{"formula": "hexagonal SrGaAsO (10-10)", "sg": "P63mc, No. 186", "xc": "r2SCAN+rVV10", "electron affinity χ from a semilocal functional [eV]": 2.22, "VBM depth below vacuum (semi-local functional) [eV]": 4.04}
{"formula": "trigonal CaZn2P2", "sg": "P-3m1, No. 164", "xc": "G₀W₀@r2SCAN (with r2SCAN's spin-orbit coupling added)", "calculated direct QP gap (G₀W₀+SOC) [eV]": 2.03, "calculated difference between the direct and fundamental band gaps (G0W0+SOC) [eV]": 0.27}
{"formula": "orthorhombic ErNiIr (211)", "sg": "Imma, No. 74", "case": "no spin", "xc": "DFT-r2SCAN", "specific surface energy [J/m^2]": 1.95}
{"formula": "calcium ferrite-type strontium scandate", "xc": "DFT-r2SCAN", "density [g/cm³]": 4.60, "E_compound − E_competing phases [meV/atom]": -42, "E_coh [eV/atom]": 6.68, "experiment": "density = 4.59 g/cm³"}
{"formula": "orthorhombic YMn2O5", "sg": "Pbam, No. 55", "xc": "r2SCAN+rVV10", "density [g/cm³]": 5.38, "E_compound − E_competing phases [meV/atom]": -58, "E_coh [eV/atom]": 5.98}
{"formula": "Ta2CSe2", "sg": "P3m1", "xc": "vdW-DF-cx", "calculated bandgap energy [eV]": 0.00}
{"formula": "Cs12MnIr3F28", "sg": "Immm", "xc": "DFT-r2SCAN", "density [g/cm³]": 5.11, "E_compound − E_competing phases [meV/atom]": 1, "E_coh [eV/atom]": 3.94}
{"formula": "triclinic La9InTe14 (-111)", "sg": "P1, No. 1", "xc": "r2SCAN+rVV10", "remark": "perhaps lowered by a distortion", "specific surface energy [J/m^2]": 0.57}
{"formula": "columbium (211)", "xc": "DFT-r2SCAN", "vacuum work function [eV]": 3.81, "experiment": "work function = 4.45 eV ((211) face)"}
{"formula": "Os5ZnSi4", "sg": "P4/mmm", "xc": "DFT-r2SCAN", "incompressibility [GPa]": 284}
{"formula": "cubic Ta2VOs (110)", "sg": "Fm-3m, No. 225", "xc": "DFT-r2SCAN", "specific surface energy [J/m^2]": 2.90}
{"formula": "Ho3Ni6Ga2", "sg": "Im-3m", "xc": "DFT-r2SCAN", "remark": "4f moments left out", "magnetization M [Bohr magnetons per atom]": 0.00}
{"formula": "tetragonal Cd3BeS4", "sg": "I-42m, No. 121", "case": "substitutional aluminum impurity at the beryllium site (AlBe)", "xc": "the study of a defect (r2SCAN, against HSE06's band edges)", "formation energy of the defect with the Fermi level at mid-gap, under growth conditions that favour it [eV]": -0.84, "ΔHf of the defect at EF = E_VBM + Eg/2 on its energetically preferred site, in its most favorable growth limit [eV]": -0.84}
{"formula": "Dy3NSe3", "sg": "Pnma", "case": "(100) surface", "xc": "band alignment in G0W0 (on r2SCAN's bands)", "remark": "4f levels left out", "E_vac − E_VBM at the G0W0 level [eV]": 6.04, "depth of the G0W0 quasiparticle conduction band edge below the vacuum level [eV]": 3.68, "G0W0 hole injection barrier from silicon at the most stable surface [eV]": 0.11, "minimum band offset relative to Si (G0W0) [eV]": 0.11, "G0W0 conduction band offset at the most stable surface relative to silicon [eV]": 0.94}
{"formula": "NiZnAl4", "sg": "I41/amd", "xc": "DFT-r2SCAN", "average volume per atom [Å³ per atom]": 16.0}
{"formula": "Mg3Ga2Se6", "sg": "C2", "xc": "G0W0 with spin-orbit coupling", "calculated bandgap energy [eV]": 3.42}
{"formula": "hexagonal GeSb2Te4", "sg": "R-3m", "xc": "r2SCAN+U+rVV10", "average volume per atom [Å³ per atom]": 31.0}
{"formula": "ReRu6Ga5", "sg": "Cmmm", "case": "(010) surface", "xc": "BEEF-vdW, on RPBE's structures", "BEEF-vdW hydrogen adsorption energy E_ads [eV]": -0.17, "BEEF-vdW sulfur adsorption energy E_ads [eV]": -1.33, "BEEF-vdW adsorption energy of H relative to that of S [eV]": 1.15}
{"formula": "triclinic copper metagermanate", "sg": "P-1, No. 2", "xc": "r2SCAN+U+rVV10", "density [g/cm³]": 6.24, "E_compound − E_competing phases [meV/atom]": 40, "experiment": "CuGeO3 (Pmma): density = 5.11 g/cm³"}
{"formula": "Cu3Ag", "sg": "P4/nmm", "case": "(001) surface", "xc": "DFT-r2SCAN", "vacuum work function [eV]": 4.34}
{"formula": "hexagonal Hf2BBi", "sg": "P63/mmc, No. 194", "xc": "DFT-PBEsol", "average volume per atom [Å³ per atom]": 18.8}
{"formula": "monoclinic Mn2Fe3", "sg": "C2/c, No. 15", "xc": "DFT-r2SCAN", "magnetization M [Bohr magnetons per atom]": 3.17}
{"formula": "tetragonal Re2Al (103)", "sg": "I4/mmm, No. 139", "xc": "RPBE", "specific surface energy [J/m^2]": 2.52}
{"formula": "hexagonal Zr2Fe3Al", "sg": "P63/mmc, No. 194", "xc": "DFT-r2SCAN", "ω_max(Γ) without LO-TO splitting [cm-1]": 367}
{"formula": "monoclinic GeSiS3", "sg": "P21/c, No. 14", "xc": "r2SCAN+rVV10", "average volume per atom [Å³ per atom]": 23.2}
{"formula": "tetragonal Mo4FeB3", "sg": "I4/mcm, No. 140", "xc": "DFT-r2SCAN", "formation energy from the elements [eV/atom]": -0.39}
{"formula": "orthorhombic Si2S", "sg": "Cmcm, No. 63", "xc": "r2SCAN+D4", "particle elongation (Gibbs–Wulff construction)": 1.29, "ECS flatness": 7.06, "dominant facet family's share of the equilibrium crystal shape (ECS) area [%]": 81, "weighted surface energy γ̄ (Wulff shape) [J/m^2]": 0.28, "Wulff crystal sphericity": 0.49}
{"formula": "monoclinic Hf2Sb3Te (20-1)", "sg": "Cm, No. 8", "xc": "RPBE", "remark": "on the Sb side of (20−1), next to Hf", "activation barrier Ea for dissociating gaseous H2 on the surface, calculated with the RPBE functional [eV]": 0.72, "H2 dissociation TS energy (RPBE) [eV]": 0.72}
{"formula": "trigonal barium metaantimonate", "sg": "P-31m, No. 162", "xc": "DFT-r2SCAN", "lightest principal electron mass [mₑ]": 0.40, "m*e along the heaviest axis [mₑ]": 0.61, "CB to CB+1 separation ΔE at the CBM k-point [eV]": 2.80, "closest approach in energy of the next band to the lowest conduction band in the vicinity of the CBM [eV]": 2.69, "abs(Ec↑ − Ec↓) [eV]": 0.00, "minimum eigenvalue of the hole effective-mass tensor [mₑ]": 3.24}
{"formula": "Cd3(BO3)2", "sg": "P-1", "case": "(011) surface", "xc": "DFT-r2SCAN", "E_ads(CO) on a metal or metalloid ion [eV]": -0.29}
{"formula": "orthorhombic MgCd2Se2S", "sg": "Cmc21, No. 36", "xc": "DFT-r2SCAN", "high-frequency dielectric constant ε∞ (r2SCAN)": 5.24}
{"formula": "tetragonal Zr5Hg2In (001)", "sg": "I4/mmm, No. 139", "xc": "DFT-r2SCAN", "vacuum work function [eV]": 3.80}